Computed values

Cd1 Hg1 Te3 Zn1 (space group Imm2) by r²SCAN -> volume 33.0 Å³/atom
Co3 Mn3 Sn2 (space group Amm2), biaxially strained by -2% in the (001) plane by CHGNet 0.3.0 (machine-learned potential) -> volume 13.8 Å³/atom
Bi2 Mg1 O6 Ti1 (space group R-3), biaxially strained by +1.5% in the (0001) plane by GGA-PBEsol -> volume 12.5 Å³/atom
PdCrO2 (space group C2/m), +1.5% uniaxial strain along [010] by GGA-PBE -> volume 11.5 Å³/atom
Ba2 Ca1 S6 W1 (space group I4/m) by vdW-DF2 -> volume 27.0 Å³/atom
Al1 O6 Sc1 Y2 (space group P-6m2), biaxially strained by -0.5% in the (0001) plane by LDA -> volume 12.1 Å³/atom
O8 Sn3 Ti1 (space group Fmm2), P = 3 GPa by MACE-MPA-0 (machine-learned potential) -> volume 27.2 Å³/atom
C1 N4 Nb3 Ti2 (space group Immm) by GGA-PBEsol -> volume 10.1 Å³/atom
VFeC (space group P3m1) by GGA-PBEsol -> volume 9.8 Å³/atom
MoReS4 (space group Pm), +3% biaxial strain in the (001) plane by PBE+D3(BJ) -> volume 17.6 Å³/atom
Ga6 Se7 (space group P2<sub>1</sub>/m) by GGA-PBEsol -> volume 21.2 Å³/atom
K2ClBr (space group P4/mmm), at 4.5 GPa by SCAN -> volume 28.0 Å³/atom
Al3 Cu3 Ir2 (space group P-6m2), P = 4 GPa by MACE-MPA-0 (machine-learned potential) -> volume 14.4 Å³/atom
Na1 O4 Rb1 Se1 (space group P-3m1) by AM05 -> volume 16.9 Å³/atom
SiSn (space group P63mc) by GGA-PBE -> volume 27.9 Å³/atom
AlB4N3As2 (space group Cm), at 4 GPa by GFN1-xTB (tight binding) (remark: doubtful: it relaxed to a cell whose proportions differ from the given one's by over 8%) -> volume 11.3 Å³/atom
Cd2 Mg1 S2 Se1 (space group P3m1) by GGA-PBE -> volume 26.3 Å³/atom
Ge1 N2 O1 Si1 (space group Cm) by CHGNet 0.3.0 (machine-learned potential) -> volume 13.1 Å³/atom
sulvanite Cu<sub>3</sub>VS<sub>4</sub> (space group P-43m) by GGA-PBEsol -> volume 18.8 Å³/atom [experiment: volume = 19.59 Å³/atom (diffraction)]
Hf2 N2 O1 (space group P-3m1) by TPSS -> volume 11.8 Å³/atom
rutile GeO<sub>2</sub> (space group P4<sub>2</sub>/mnm), P = 8 GPa by BLYP+D3 -> volume 9.7 Å³/atom [experiment: GeO2 (P42/mnm) at ambient pressure: volume = 9.26 Å³/atom (diffraction)]
Al1 In1 P2 (space group P4/mmm) by LDA -> volume 18.1 Å³/atom
Si6 Ta1 Ti1 V1 (space group P2), biaxially strained by -1% in the (100) plane by PET-MAD-S 1.6 (machine-learned potential) -> volume 13.3 Å³/atom
Ir1 Mn1 Nb1 Ni1 (space group Pmm2), uniaxial [100] strain of +1% by MACE-MPA-0 (machine-learned potential) -> volume 14.4 Å³/atom
2H-WSe<sub>2</sub>, biaxially strained by +0.75% in the (0001) plane by rev-vdW-DF2 -> volume 20.8 Å³/atom [experiment: unstrained WSe2 (P63/mmc): volume = 20.15 Å³/atom (diffraction)]
LuAlO3 (space group C2/m), at 6 GPa by GGA-PBE -> volume 11.2 Å³/atom
Ca1 O6 Pb1 Sn2 (space group P4/mmm), P = 15 GPa by GGA-PBEsol -> volume 12.3 Å³/atom
Al2 As1 P1 (space group R3m) by SevenNet-0 (machine-learned potential) -> volume 22.1 Å³/atom
wurtzite CdS by LDA -> volume 23.8 Å³/atom [experiment: volume = 25.12 Å³/atom (diffraction)]
C7 Si6 Sn1 (space group R3m), biaxially strained by -2% in the (0001) plane by PET-OMat-S (machine-learned potential) -> volume 10.9 Å³/atom
S2 W1 (space group P6<sub>3</sub>/mmc) by LDA -> volume 17.1 Å³/atom [experiment: volume = 17.68 Å³/atom (diffraction)]
2H-WSSe by LDA -> volume 18.2 Å³/atom